Computed values

We ran HSE06 on ZrMoNi2Ge4 (space group P4mm) and found that its calculated band-gap energy is 0.00 eV.
When ZrAuGa2 (space group P4/mmm) is calculated with TM, the calculated band-gap energy is 0.00 eV.
When CsBrF2 (space group Pnnm) (at 8 GPa) is calculated with DD-r2SCANH, the calculated band-gap energy is 6.79 eV.
When Ca2GaNbO6 (space group I4/m) is calculated with DD-RSH-CAM+SOC, the calculated band-gap energy is 6.61 eV.
When chalcopyrite MgSiP2 is calculated with TASK, the calculated band-gap energy is 2.15 eV. In the lab, it shows a band gap of 2.2 eV.
We ran HSE06+D3 on C2H6Zn (space group P2_1/c) and found that its calculated band-gap energy is 5.60 eV.
When BaScPd2Ga2 (space group P-3m1) is calculated with optB88-vdW, the calculated band-gap energy is 0.00 eV.
When ZrNbSiC (space group P6_3mc) (on the lattice of ZrNbAlC) is calculated with HSE06, the calculated band-gap energy is 0.00 eV.
When Mg2CoSn (space group P6_3/mmc) is calculated with v2-sregTM, the calculated band-gap energy is 0.00 eV.
We ran revM06 on CdPbSeTe (space group P3m1) and found that its calculated band-gap energy is 2.73 eV.
When K2HfF4Br2 (space group C2/m) is calculated with r2SCAN (remark: doubtful: two programs disagree under PBEsol), the calculated band-gap energy is 5.86 eV.
We ran HISS on InTe (space group Fm-3m) (-2% uniaxial strain along [111]) and found that its calculated band-gap energy is 0.00 eV. As measured, unstrained InTe (I4/mcm) has a band gap of 0.22 eV (polycrystal, optical absorption).